When Ge2SiC (R-3m) (at 1 GPa) is calculated with r²SCAN+rVV10, the relative volume variation is -1.063 %.
When digallium pentatelluride (Cmc21, no. 36) (+0.8% uniaxial deformation along [100]) is calculated with GW (G0W0@r²SCAN), the calculated Eg^dir is 1.485 eV. In experiments on Ga2Te5 (I4/m), the smallest direct gap is 1.36 eV (film, optical absorption corrected for scattering).
When Zr4FeCu3 (P4/mmm, no. 123) is calculated with SevenNet-0 (machine-learned potential) (remark: doubtful: it relaxed to a cell whose proportions differ from the given one's by over 8%), the atomic volume is 17.1 Å³ per atom.
When In3AlP2Bi2 (P1) is calculated with SevenNet-0 (machine-learned potential), the atomic volume is 30.9 Å³ per atom.
We ran vdW-DF-cx on Ti2CoPtSi2 (R3m, no. 160) (constrained to the Ti2CoNiSi2 lattice) and found that its density of states within about 0.2 eV of the Fermi energy is 0.567 states/eV per atom.
When AuBSe2 (I-42d, no. 122) is calculated with r²SCAN, the frequency of the lowest Γ-point optical mode (negative values denote imaginary frequencies) is -28.35 1/cm.
When InCrBF6 (P1, no. 1) (parallel spin configuration) is calculated with LDA+U, the magnetization M is 0.44 μB/atom.
When Cd4SnS5 (R-3m, no. 166) is calculated with vdW-DF-C09, the atomic volume is 20.7 Å³ per atom.
We ran LDA on Ag4SiCSe6 (Pm, no. 6) (remark: doubtful: it relaxed to a cell whose proportions differ from the given one's by over 8%) and found that its calculated band gap is 0.00 eV.
When Zn3Pb2S4Se (I-4m2, no. 119) is calculated with HSE, the calculated Eg^dir is 1.551 eV.
We ran PET-OMAD-S+D3(BJ) (machine-learned potential) on AgCdGaTe3 (P1) (Cm order with 71% unlike pairs) and found that its atomic volume is 30.3 Å³ per atom.
When Ir4Zn3Sn (I4/mmm, no. 139) is calculated with SevenNet-0 (machine-learned potential), the G_VRH is 29.50 GPa, the modulus of elasticity (Hill average) is 84.57 GPa, the elastic stiffness coefficient c11 is 270.7 GPa, the elastic stiffness coefficient c12 is 162.9 GPa, the elastic stiffness coefficient c13 is 201.3 GPa and the elastic stiffness coefficient c33 is 231.3 GPa.
When Cd2Hg2S3Se (Pm, no. 6) ((010) plane strained biaxially by -2.25%, remaining dimensions unchanged) is calculated with LDA, the calculated band gap is 0.00 eV.
When TiSn2S6 (P-31m, no. 162) is calculated with rev-vdW-DF2, the atomic volume is 21.9 Å³ per atom.
We ran HSE on TiFe2CoNi (P4mm, no. 99) (constrained to the MnFe2CoNi lattice) and found that its density of states within about 0.2 eV of the Fermi energy is 0.386 states/eV per atom, its spin polarization around the Fermi energy is -25.76 % and its maximum site-projected spin moment is 3.097 μB.
When HfO (I41md) is calculated with GGA-PBEsol, the density of states within about 0.2 eV of the Fermi energy is 0.198 states/eV per atom and the mean Fermi speed is 2.360 10⁵ m/s.
When HfAl12 (Fm-3m) is calculated with r²SCAN, the R at 589 nm is 66.06 %, the RI at 589 nm is 3.579, the optical extinction coefficient at a wavelength of 589 nm is 4.606, the RI at 193 nm is 0.320 and the optical extinction coefficient at a wavelength of 193 nm is 1.921.
When V2Ni3Pd3 (Fmmm, no. 69) is calculated with r²SCAN, the density of states within about 0.2 eV of the Fermi energy is 0.831 states/eV per atom, the spin polarization around the Fermi energy is 90.06 %, the G_VRH is 77.20 GPa, the modulus of elasticity (Hill average) is 204.2 GPa, the maximum site-projected spin moment is 1.533 μB and the Poisson's ratio (Hill) is 0.323.
When inverse Heusler Mn2CoSi (F-43m) is calculated with GGA-PBEsol, the calculated band gap is 0.00 eV.
When CdIn2SiO6 (R3, no. 146) (ordered, space group R3, 38% unlike pairs) is calculated with r²SCAN, the atomic volume is 11.2 Å³ per atom.
When Sr3SnS (Pm-3m) is calculated with GGA-PBEsol, the atomic volume is 34.7 Å³ per atom.
We ran HSE on Sc4InSnC2 (P-6m2, no. 187) and found that its frequency of the lowest Γ-point optical mode (negative values denote imaginary frequencies) is 61.26 1/cm.
We ran GGA-PBEsol on Tl2Al2Se3S (Pm) and found that its atomic volume is 29.5 Å³ per atom.
When TaMo3Se8 (P-6m2, no. 187) ((0001) plane strained biaxially by +1.6%, remaining dimensions unchanged) is calculated with LDA, the density of states within about 0.4 eV of the Fermi energy is 0.199 states/eV per atom.